Compound  Symmetry  System  experimental value  Theory  Remark  Result
Mg4HfN4  P-43m  O substituting for N, 1 in 16  -  DFT-PBEsol  -  theoretical widest gap near the Fermi level 2.105 eV; theoretical gap between filled and empty levels 0.000 eV
InGaS2 (indium gallium sulfide)  No. 160  neutral In antisite on the Ga site (InGa), 28-atom supercell  -  HSE06@PBE  -  theoretical widest gap near the Fermi level 1.793 eV; theoretical gap between filled and empty levels 1.793 eV
rutile SnO2  -  -  band gap 3.5 eV (n-type electrode)  HSE03  -  theoretical widest gap near the Fermi level 2.431 eV; theoretical gap between filled and empty levels 2.431 eV
Li2PNO6  R32  -  -  r2SCANh  -  theoretical widest gap near the Fermi level 4.299 eV; theoretical gap between filled and empty levels 4.299 eV
4H-ZnS  No. 186  -  band gap 3.85 eV (4H)  DFT-PBEsol  -  theoretical widest gap near the Fermi level 2.122 eV; theoretical gap between filled and empty levels 2.122 eV
NaBiTeSe  No. 156  -  -  DFT-PBEsol  -  theoretical widest gap near the Fermi level 0.770 eV; theoretical gap between filled and empty levels 0.770 eV
InAs (indium arsenide)  No. 156  neutral As antisite on the In site (AsIn), 36-atom supercell  undoped InAs (cubic, F-43m): band gap 0.36 eV (300 K)  hybrid DFT (HSE06)  doubtful  theoretical widest gap near the Fermi level 0.547 eV; theoretical gap between filled and empty levels 0.547 eV
ScGaZnO4 (scandium gallium zinc oxide)  No. 160  Pb atom occupying a Sc lattice site (PbSc), on 1 of 4 sublattice sites  -  hybrid DFT (HSE06)  -  theoretical widest gap near the Fermi level 1.221 eV; theoretical gap between filled and empty levels 0.000 eV
Mg2OsH6 (magnesium osmium hydride)  No. 225  Sc atom occupying a Mg lattice site (ScMg), on 1 of 16 sublattice sites  -  DFT-PBE  -  theoretical widest gap near the Fermi level 3.112 eV; theoretical gap between filled and empty levels 0.000 eV
RbLuF4 (rubidium lutetium fluoride)  No. 166  -  -  HSE06@PBE  -  theoretical widest gap near the Fermi level 9.297 eV; theoretical gap between filled and empty levels 9.297 eV
Cu4InGa3O8 (copper indium gallium oxide)  No. 12  -  -  HSEsol  -  theoretical widest gap near the Fermi level 2.263 eV; theoretical gap between filled and empty levels 2.263 eV
Si2GeN4  P21/m  neutral N vacancy (site 2 of 4), 28-atom cell  -  hybrid DFT (HSE06)  -  theoretical widest gap near the Fermi level 2.114 eV; theoretical gap between filled and empty levels 0.000 eV
MgZn2O3 (magnesium zinc oxide)  No. 25  neutral O monovacancy (VO) (site 2 of 4), 24-atom supercell  MgZn2O3 (alloy, P63mc): band gap 3.99 eV (film, optical transmission)  DFT-PBEsol  -  theoretical widest gap near the Fermi level 1.451 eV; theoretical gap between filled and empty levels 1.451 eV
Sr2SnS4 (strontium tin sulfide)  No. 40  -  -  PBE0  -  theoretical widest gap near the Fermi level 4.407 eV; theoretical gap between filled and empty levels 4.407 eV
CsCl  Cmmm  under -3% of biaxial strain in the (110) plane  unstrained CsCl (Pm-3m): band gap 8.2 eV  hybrid DFT (HSE06)  -  theoretical widest gap near the Fermi level 6.313 eV; theoretical gap between filled and empty levels 6.313 eV
BaI2  P-62m  -  -  HSE06+D3(BJ)  -  theoretical widest gap near the Fermi level 4.031 eV; theoretical gap between filled and empty levels 4.031 eV
Cd5S3Se2  R3m  -  -  PBE0  -  theoretical widest gap near the Fermi level 2.343 eV; theoretical gap between filled and empty levels 2.343 eV
Hf2Si3C5  No. 156  -  -  HSEsol  -  theoretical widest gap near the Fermi level 1.787 eV; theoretical gap between filled and empty levels 1.787 eV
Bi3SbTe6  No. 160  -  -  DFT (LDA)  -  theoretical widest gap near the Fermi level 0.267 eV; theoretical gap between filled and empty levels 0.267 eV
ScTeCl  -  Si atom occupying a Sc lattice site (SiSc) in a sheet, biaxial strain ε∥ = +1%, Si doping level 14.3%  -  DFT-PBE  -  theoretical widest gap near the Fermi level 0.662 eV; theoretical gap between filled and empty levels 0.662 eV
Mg7ZnO8 (magnesium zinc oxide)  No. 65  N atom occupying an O lattice site (NO) (site 2 of 4), on 1 of 16 sublattice sites  -  hybrid DFT (HSE06)  -  theoretical widest gap near the Fermi level 3.692 eV; theoretical gap between filled and empty levels 1.538 eV; net spin moment of the cell 1 μB; largest spin moment on one atom 0.392 μB
wurtzite MgO  No. 186  neutral O interstitial (O_i), 48-atom supercell  undoped MgO (magnesia, Fm-3m): band gap 7.8 eV  optB88-vdW  -  theoretical widest gap near the Fermi level 3.431 eV; theoretical gap between filled and empty levels 3.431 eV
HfSnSi2O8  No. 119  Ga atom occupying a Si lattice site (GaSi) (site 2 of 2), on 1 of 6 sublattice sites  -  DFT-PBEsol  -  theoretical widest gap near the Fermi level 2.746 eV; theoretical gap between filled and empty levels 0.000 eV
InGa5Al2N8 (indium gallium aluminum nitride)  No. 119  neutral Al antisite on the Ga site (AlGa) (site 1 of 2), 32-atom supercell  -  DFT-PBEsol  -  theoretical widest gap near the Fermi level 1.804 eV; theoretical gap between filled and empty levels 1.804 eV
Sc3Al2N5 (scandium aluminum nitride)  No. 12  -  -  HSEsol  -  theoretical widest gap near the Fermi level 1.605 eV; theoretical gap between filled and empty levels 1.605 eV
β-Ge3N4  No. 176  neutral N monovacancy (VN) (site 1 of 2), 42-atom supercell  -  DFT (r2SCAN)  -  theoretical widest gap near the Fermi level 1.442 eV; theoretical gap between filled and empty levels 0.000 eV
LiAgGa2Te4  I-4  -  -  PBE0@PBE  -  theoretical widest gap near the Fermi level 2.427 eV; theoretical gap between filled and empty levels 2.427 eV
Al4PAs3  Amm2  -  -  DFT (LDA)  -  theoretical widest gap near the Fermi level 1.205 eV; theoretical gap between filled and empty levels 1.205 eV
chalcopyrite MgSiAs2  No. 122  neutral Si interstitial (Si_i), 32-atom supercell  undoped MgSiAs2 (I-42d): band gap 1.83 eV  DFT-PBEsol  -  theoretical widest gap near the Fermi level 0.717 eV; theoretical gap between filled and empty levels 0.717 eV
GaAl5P3As3  No. 156  S atom occupying a P lattice site (SP) (site 1 of 3), on 1 of 9 sublattice sites  -  DFT-PBEsol  -  theoretical widest gap near the Fermi level 0.891 eV; theoretical gap between filled and empty levels 0.000 eV
In2Ga2P3As  R3m  neutral In-on-Ga antisite (next to 1 As and 3 P), 32-atom cell  -  DFT-PBEsol  -  theoretical widest gap near the Fermi level 0.218 eV; theoretical gap between filled and empty levels 0.218 eV
BaAlBO3F2  No. 190  La atom occupying a Ba lattice site (LaBa), 25% La doping  undoped BaAlBO3F2 (P-62c): optical gap 7.52 eV (UV absorption edge)  PBE0  -  theoretical widest gap near the Fermi level 7.794 eV; theoretical gap between filled and empty levels 0.000 eV; net spin moment of the cell 1 μB; largest spin moment on one atom 0.551 μB